ZrVW (space group Imma), -0.5% biaxial strain in the (001) plane / rev-vdW-DF2 / volume 17.3 Å³ per atom
Mg2CdZnS4 (space group C2/m) / PBEsol (remark: doubtful) / ε∞ (isotropic average) 7.139 / n_avg (long-wavelength limit, mean over directions) 2.672
NbHfC2 (space group P4/mmm) / PBE / theoretical density 10.33 g cm⁻³ / mean NN distance 2.274 Å
Cu3Au-type Ir3Ta / SCAN / volume 14.3 Å³ per atom [lab value: volume 14.67 Å³/atom (diffraction)]
V2CdBa3O9 (space group P-3m1), using the Ba3CdTa2O9 cell parameters / PBE / computed smallest direct gap 1.193 eV
AgLi4Cl5 (space group R-3m) / PET-MAD-S 1.6 (machine-learned potential) / volume 17.8 Å³ per atom
MoN (space group P63/mmc), biaxially strained by +1.5% in the (0001) plane / PET-OMat-S (machine-learned potential) / strain energy per atom 9.422 meV/atom / ⟨σ∥⟩ (tension positive) 9.733 GPa
Zr3Si5Ge8 (space group Pmm2) / r2SCAN / average DOS within approximately ±0.4 eV of the Fermi level 0.469 states/eV per atom
AlGa5P6 (space group Cm), biaxially strained by -2% in the (001) plane / GFN1-xTB (tight binding) / volume 21.7 Å³ per atom
CuAu-type GaInP2 / PBE / elastic tensor component C33 104.3 GPa / elastic tensor component C44 49.96 GPa
Bi2O2Se (space group I4/mmm), uniaxially strained by -1.6% along [001] / HSE06@PBE / computed band gap 1.14 eV
Si / HSE03 / computed smallest direct gap 3.156 eV [lab value: smallest direct gap 3.5 eV (single crystal, approximate)]
TiZrPb2O6 (space group Fm-3m) / PBE0 / computed smallest direct gap 4.685 eV
BiSb3S2Te4 (space group R3m) / PBE+D3(BJ) / cell parameter a 4.179 Å / c-axis length 57.65 Å / theoretical density 6.563 g cm⁻³ / mean NN distance 2.920 Å / shortest S–neighbor distance in the first coordination shell 2.728 Å / longest S–neighbour distance in the first coordination sphere 2.774 Å
Ga4SbP3 (space group P-43m) / HSE06 / computed smallest direct gap 1.111 eV
Sb2SeTe2, 2D sheet / PBE / in-plane ⟨Y2D⟩ 65.07 N/m
Mn3CrGe4 (space group R3), uniaxially strained by -1.2% along [0001] / PBEsol / average DOS within approximately ±0.2 eV of the Fermi level 0.765 states/eV per atom / DOS spin polarization near EF 21.19 % / largest on-site spin moment 2.028 Bohr magnetons
ScInO3 (space group R3c), at a pressure of 15 GPa / LDA (remark: doubtful) / hole effective mass mh* harmonically averaged over directions 1.860 m_0
AlB3N4 (space group Imm2) / PBE+D3(BJ) (remark: doubtful) / hole effective mass mh* harmonically averaged over directions 1.119 m_0
Sn2LaKO6 (space group P4/mmm) / r2SCAN / G_VRH 95.43 GPa / E_VRH 240.7 GPa / elastic tensor component C11 309.0 GPa / elastic tensor component C12 84.64 GPa / elastic tensor component C13 101.1 GPa
WMoN2 (space group P-3m1), +3% uniaxial strain along [0001] / rSCAN / average DOS within approximately ±0.2 eV of the Fermi level 0.471 states/eV per atom / average electron speed at the Fermi level 7.149 10⁵ m/s
SnHfSrBaO6 (space group P4/nmm) / PBE (remark: doubtful: it includes the strain energy of another functional's geometry) / E_form -2.77 eV atom⁻¹
ZrTiN2 (space group P-6m2), -0.75% biaxial strain in the (0001) plane / r2SCAN / computed band gap 0.00 eV
VErO3 (space group Pm-3m) / HSEsol (remark: doubtful) / computed band gap 0.00 eV
Pt2MoSi3 (space group Pmc21), uniaxially strained by -1.5% along [001] / PET-OMAD-S (machine-learned potential) / volume 14.4 Å³ per atom [lab value: unstrained Pt2MoSi3 (Pmc21): volume 14.57 Å³/atom (293 K, diffraction)]
H3AlO3 (space group P212121) / MACE-MPA-0 (machine-learned potential) / E_form -1.91 eV atom⁻¹ [lab value: H3AlO3 (bayerite, P21/c): formation enthalpy -1276.3 kJ/mol (298 K)]
Cd2PbTe3 (space group Imm2) / PBEsol (remark: doubtful) / hole effective mass mh* harmonically averaged over directions 0.452 m_0
Au4GeSiSb4 (space group Amm2) / PBE (remark: doubtful) / average DOS within approximately ±0.2 eV of the Fermi level 0.367 states/eV per atom
InSc2YN4 (space group I4/mmm) / PBEsol / E_form -1.40 eV atom⁻¹
Sb2Se2Te (space group R-3m) / rev-vdW-DF2 / cell parameter a 4.151 Å / c-axis length 28.98 Å / theoretical density 6.096 g cm⁻³ / mean NN distance 2.903 Å [lab value: a = 4.105 Å (tetradymite type)]
Zn5MgS6 (space group Cm) / PBE / me* 0.19 m_0
TaSi5Ge6 (space group C2) / r2SCAN / lowest optical-branch frequency at the BZ center (negative for an imaginary mode) 66.06 cm-1